Simulation summary

Calculations on ordered GaP0.8As0.2 (R3m) with PBEsol yield an aggregate shear-wave velocity V_S of 3.398 km s⁻¹ and a Debye temperature (elastic) of 409.3 K.
Calculations on TlNaTeBr4Cl2 (C2) with HSE06 yield a frequency of the lowest Γ-point optical mode (negative values denote imaginary frequencies) of 16.55 1/cm.
Calculations on MgHf3O4 (Pm-3m) with r²SCAN (remark: without LO-TO splitting) yield a top zone-centre optical mode of 383 1/cm.
Calculations on Ag2SCl6 (C2/m) with PBEsol yield a mean atomic volume of 22.5 Å³/atom.
Calculations on Ba2AlGa3Se8 (Pm) with PBEsol yield a compression modulus of 30 GPa.
Calculations on wurtz-kesterite CZSiS (+2% uniaxial strain along [100]) with PET-OMat-S (machine-learned potential) yield a mean atomic volume of 18.6 Å³/atom. Experimentally, unstrained Cu2ZnSiS4 (Pmn21) has a volume of 18.26 Å³/atom (296 K, diffraction).
Calculations on Y2ScAu3O6 (C2/m) with r²SCAN yield an Au-site bond length averaged over the 2 nearest neighbours of 2.026 Å.
Calculations on V3Ni2 (I4/mmm) (-1% uniaxial strain along [001]) with HSE06 yield a DOS near E_F (about ±0.2 eV) of 0.624 states/eV per atom.
Calculations on ordered Sr0.25Ca0.75O (Pm-3m) with PBEsol yield a static k value of 21.2.
With r²SCAN, we obtain for fluorite-type cobalt disilicide (Fm-3m) (+1% biaxial strain in the (111) plane) a DOS near E_F (about ±0.2 eV) of 0.329 states/eV per atom, an average Fermi velocity of 7.728 10⁵ m/s, a Drude plasma energy ħω_p averaged over directions of 6.495 eV, a ħω_p,ab of 6.478 eV, a Drude plasma energy ħω_p along the c axis of 6.528 eV and a directionally averaged resistivity–mean free path product of 9.398 10⁻¹⁶ Ω m². In the lab, unstrained CoSi2 (Fm-3m) shows a plasma energy of 5.8 eV (optical).
With r²SCAN, we obtain for InGa2Al3As6 (P3m1) a mean atomic volume of 23.7 Å³/atom.
With optPBE-vdW, we obtain for CaPtGe (Imm2) (at 4.5 GPa) a DOS near E_F (about ±0.2 eV) of 0.358 states/eV per atom.
Calculations on Cu2GaBTe4 (I-4) with r²SCAN (remark: doubtful) yield a mean electronic dielectric constant ε_∞ of 11.33 and an orientationally averaged refractive index in the long-wavelength limit of 3.366.
Calculations on t-zirconium(IV) oxide (at 10 GPa) with PBEsol yield a Voigt–Reuss–Hill shear modulus of 102.5 GPa, a Hill-averaged Young's modulus of 269.4 GPa, a single-crystal elastic constant C11 of 432.4 GPa, a single-crystal elastic constant C12 of 264.6 GPa and a single-crystal elastic constant C13 of 101.0 GPa. Experiment gives ZrO2 (phase not stated) at ambient pressure a shear modulus of 95 GPa (ceramic, 298 K, dense, CaO-stabilised). Experiment gives ZrO2 (tetragonal, P42/nmc) at ambient pressure a Young's modulus of 210 GPa (ceramic, Y2O3-stabilised (Y-TZP)).
Calculations on PbCd3Se2Te2 (Cm) with r²SCAN yield a mean electronic dielectric constant ε_∞ of 7.882 and an orientationally averaged refractive index in the long-wavelength limit of 2.808.
Calculations on BaCaHf2O6 (Imm2) with r2SCAN+D3(BJ)-ATM (remark: doubtful) yield a directionally averaged hole effective mass (harmonic mean) of 0.954 m₀.